DFT results

## La2AgGe3Si3 (Amm2)
DFT (PBEsol) results
atomic volume: 21.0 Å^3/atom

## ZrAs2 (Pnma)
r2SCAN meta-GGA results
atomic volume: 19.2 Å^3/atom
measured: volume = 18.87 Å³/atom (diffraction)

## CaGa2 (P63/mmc)
DFT (PBE) results
atomic volume: 21.6 Å^3/atom

## ferroelectric orthorhombic HfO2
PET-MAD-S 1.6 (machine-learned potential) results
atomic volume: 11.1 Å^3/atom
measured: HfO2 (P21/c): volume = 11.53 Å³/atom (diffraction)

## ZnIn2Te4 (I-4)
DFT-LDA results
atomic volume: 32.2 Å^3/atom

## ordered In0.5Al0.5P0.5As0.5 (R3m), +1% biaxial strain in the (0001) plane
GFN1-xTB (tight binding) results
atomic volume: 23.9 Å^3/atom

## LiSbF6 (R-3)
optB88-vdW results
atomic volume: 11.9 Å^3/atom

## ordered Sn0.25Si0.25Ge0.5O2 (P-1), +1% biaxial strain in the (001) plane
DFT (PBE) results
atomic volume: 10.1 Å^3/atom

## BaNbIr6Si4 (P6/mmm)
MACE-MPA-0 (machine-learned potential) results
atomic volume: 16.5 Å^3/atom

## MoB2 (P63/mmc), at 4 GPa
DFT (PBE) results
atomic volume: 9.1 Å^3/atom
measured: MoB2 (P6/mmm) at ambient pressure: volume = 8.14 Å³/atom (diffraction)

## thortveitite-type In2Si2O7, at 3 GPa
PET-OMat-S (machine-learned potential) results
atomic volume: 12.2 Å^3/atom
measured: In2Si2O7 (C2/m) at ambient pressure: volume = 11.89 Å³/atom (300 K, diffraction)

## ordered Ta0.5Nb0.5MoAl6 (Pmmm), -3% biaxial strain in the (001) plane
DFT (PBEsol) results
atomic volume: 14.5 Å^3/atom